DFT results

- CGe4PbSi4 (R3m): PBE+rVV10L mean atomic volume 21.1 Å3/atom
- O6Sc2SrTi (R32): PBEsol mean atomic volume 12.5 Å3/atom
- Be12Pt (I4/mmm), +2.25% uniaxial strain along [001]: CHGNet 0.3.0 (machine-learned potential) mean atomic volume 8.5 Å3/atom
- AlBiGaSb (P3m1), +1.5% equibiaxial strain in (0001): PBE mean atomic volume 32.4 Å3/atom
- hcp Ag (P63/mmc), -1.2% biaxial strain in the (0001) plane: GFN1-xTB (tight binding) mean atomic volume 18.7 Å3/atom; vs experimental value: unstrained Ag (P63/mmc): volume 17.81 Å³/atom (diffraction)
- ordered In0.875Al0.125As0.375Sb0.625 (P3m1): PET-OMat-S (machine-learned potential) mean atomic volume 33.1 Å3/atom
- tetragonal CdCu2GeSe4, -1.5% equibiaxial strain in (110): PBEsol mean atomic volume 22.3 Å3/atom
- S (Pm-3m): LDA mean atomic volume 16.2 Å3/atom; vs experimental value: S (Fddd): volume 25.78 Å³/atom (diffraction)
- Co2Pd (Immm), +1.5% biaxial strain in the (001) plane: MEAM (force field) mean atomic volume 12.7 Å3/atom
- ordered W0.8Mo0.2 (R-3m): rev-vdW-DF2 mean atomic volume 15.9 Å3/atom
- HfNb2Si6 (C222): PET-OMAD-S (machine-learned potential) mean atomic volume 14.8 Å3/atom
- Mo2STe3 (P3m1): rVV10 mean atomic volume 24.4 Å3/atom
- ordered Al0.25Ga0.75P (P-43m), +2.4% equibiaxial strain in (001): r²SCAN mean atomic volume 21.1 Å3/atom
- AgAl4Cu11 (P-4m2), +0.5% equibiaxial strain in (001): PET-OMAD-S (machine-learned potential) mean atomic volume 12.3 Å3/atom
- PtNi3Si4 (Cmc21), -1.6% uniaxial strain along [010]: PET-OMAD-S (machine-learned potential) mean atomic volume 12.6 Å3/atom
- cubic perovskite F3KMg, +2% equibiaxial strain in (001): PET-OMAD-S (machine-learned potential) mean atomic volume 13.1 Å3/atom; vs experimental value: unstrained F3KMg (Pm-3m): volume 12.70 Å³/atom (diffraction)
- C2SiZr (P3m1): PBEsol mean atomic volume 13.2 Å3/atom
- vacancy-ordered double perovskite Br6Cs2Sn (Fm-3m): r²SCAN mean atomic volume 36.8 Å3/atom
- GaP3Sb2 (P3m1): PBE mean atomic volume 30.1 Å3/atom
- TiVSi4 (F222), at 1.5 GPa: PBE mean atomic volume 13.3 Å3/atom
- ordered Sc0.5In0.5N (Cmmm): r²SCAN mean atomic volume 12.1 Å3/atom
- Li4O4Zr (Cmcm): PBEsol mean atomic volume 10.6 Å3/atom
- HfTiO4 (C2/m), +1.5% uniaxial strain along [010]: PET-OMAD-S (machine-learned potential) mean atomic volume 12.7 Å3/atom
- In4N5Y (Immm): MACE-MPA-0+D3(BJ) (machine-learned potential) mean atomic volume 13.1 Å3/atom